EAM (force field) run on titanium (Ti) (P6/mmm, #191) finished: V/N = 18.1 Å³ per atom; vs observed: Ti (P63/mmc): volume 17.66 Å³/atom (diffraction)
HSE06 run on CsNaHgS2 (I-4m2, #119) finished: calculated minimum direct band gap = 1.821 eV
vdW-DF run on TaIr2Ga (I4/mmm, #139) finished: density of states N(E) averaged over approximately EF ± 0.2 eV = 0.281 states/eV per atom, average Fermi velocity = 3.965 10⁵ m/s
SCAN run on GeSiC2 (R3m, #160), +1% uniaxial strain along [0001], other dimensions held finished: calculated minimum direct band gap = 2.386 eV
PBEsol run on Ti6LiAs2 (P-62m, #189) (remark: doubtful) finished: room-temperature resistivity = 121.8 micro-ohm cm
PET-OMAD-S (machine-learned potential) run on In2Al4P5Bi (P3m1, #156) finished: V/N = 23.7 Å³ per atom
LDA run on CuAgHgSnS4 (I-4, #82) (remark: without LO-TO splitting) finished: ω_max(Γ) = 334 1/cm
EAM (force field) run on PdPt5Ag2 (Immm, #71), +1.6% uniaxial strain along [001], other dimensions held finished: softest optical mode frequency at q = 0 (negative if unstable) = 61.58 1/cm
PBEsol run on cubic indium nitride, -0.8% biaxial strain in the (001) plane finished: E_strain = 0.921 meV atom⁻¹, direction-averaged in-plane stress σip (positive for tension) = -1.077 GPa
r2SCAN run on Zr2Zn3In (Pmm2, #25) finished: density of states N(E) averaged over approximately EF ± 0.2 eV = 0.475 states/eV per atom
PBEsol run on Ga2SSe2 (Imm2, #44) (remark: doubtful) finished: hole conductivity effective mass (directional harmonic mean) = 1.016 m0
HSE06 run on GaAl3PAs3 (Amm2, #38), -1.5% biaxial strain in the (001) plane finished: calculated E_gap = 1.90 eV
PET-OMat-S (machine-learned potential) run on LaPd5Al2 (I4/mmm, #139) finished: B0 = 117 GPa
PBEsol+SOC run on barium disilicide (BaSi2) (P6/mmm, #191), +1% uniaxial strain along [11-20], other dimensions held finished: density of states N(E) averaged over approximately EF ± 0.2 eV = 0.613 states/eV per atom, average Fermi velocity = 5.553 10⁵ m/s
r2SCAN run on In3Al4P4As3 (R3m, #160) finished: V/N = 23.7 Å³ per atom
r2SCANh run on Ca6Se3O2 (C2/m, #12), +0.5% biaxial strain in the (001) plane finished: calculated E_gap = 0.75 eV